{"compound": "CuY", "space_group": "Pm-3m", "method": "DFT (PBEsol)", "enthalpy of formation [eV atom⁻¹]": -0.23, "experiment": "formation enthalpy -39 kJ/mol"}
{"compound": "rubidium iron molybdate", "space_group": "P-3m1", "method": "vdW-DF2", "remark": "without LO-TO splitting", "maximum zone-center phonon frequency (no LO-TO splitting) [1/cm]": 891}